DFT results

Sr2VCl6 (P21/c) was studied in r2SCAN+U, where its V/N equals 25.4 Å³ per atom.
Hf3Al2 (P4_2/mnm) was studied in r2SCAN meta-GGA, where its V/N equals 19.6 Å³ per atom.
aluminum fluoride oxide (Pnma) was studied in r2SCAN+rVV10, where its V/N equals 10.0 Å³ per atom.
La2Y2O (P4/mmm) was studied in r2SCAN meta-GGA, where its V/N equals 26.9 Å³ per atom.
ZrAuZn2 (Cmcm) was studied in r2SCAN meta-GGA, where its V/N equals 16.9 Å³ per atom.
CuAlGeS4 (I-4) was studied in r2SCAN+D4, where its V/N equals 20.1 Å³ per atom.
BaRu2Ge2 (Fddd) was studied in r2SCAN meta-GGA, where its V/N equals 21.6 Å³ per atom.
Within r2SCAN meta-GGA, Sc4Ni3Al16 (P4/mmm) is found to have a V/N of 16.3 Å³ per atom.
Ac4BiTe3 (I4/mmm) was studied in r2SCAN meta-GGA, where its V/N equals 38.5 Å³ per atom.
ordered Cs0.5Na0.5AgTe (P-3m1) was studied in r2SCAN+rVV10, where its V/N equals 30.3 Å³ per atom.
ordered Cd0.25Zn0.75O (P3m1) was studied in r2SCAN meta-GGA, where its V/N equals 12.8 Å³ per atom.
InGeTe (P3m1) was studied in r2SCAN+rVV10, where its V/N equals 26.2 Å³ per atom.
Sc6GeS3 (C2/m) was studied in r2SCAN meta-GGA, where its V/N equals 20.7 Å³ per atom.
Within r2SCANh, CaLaMgSbO6 (Pc) is found to have a V/N of 12.2 Å³ per atom.
Within r2SCAN meta-GGA, ZrRuSi (P-62m) is found to have a V/N of 15.9 Å³ per atom. When it is measured, the volume is 15.78 Å³/atom (diffraction).
Within r2SCAN meta-GGA, Ti4WN4 (I4/m) is found to have a V/N of 10.4 Å³ per atom.
Zr2Ga3 (Fdd2) was studied in r2SCAN meta-GGA, where its V/N equals 17.9 Å³ per atom. Measurements on it find a volume of 17.85 Å³/atom (diffraction).
Hf3BN2 (Immm) was studied in r2SCAN meta-GGA, where its V/N equals 12.3 Å³ per atom.
Within r2SCAN meta-GGA, Y5Ru2 (C2/c) is found to have a V/N of 26.1 Å³ per atom.
CuAlTeS (I2_12_12_1) was studied in HSE06 hybrid DFT, where its V/N equals 22.9 Å³ per atom.
Within r2SCAN meta-GGA, Zr3N (P6322) is found to have a V/N of 18.3 Å³ per atom.
antifluorite dipotassium telluride was studied in r2SCAN+rVV10, where its V/N equals 44.6 Å³ per atom. In experiments on it, the volume is 45.15 Å³/atom (diffraction).
4H-stannic selenide was studied in optB86b-vdW, where its V/N equals 26.2 Å³ per atom. Experiment gives SnSe2 (P-3m1) a volume of 25.74 Å³/atom (diffraction).
Within r2SCAN meta-GGA, CaAgIn4 (Cmcm) is found to have a V/N of 24.8 Å³ per atom.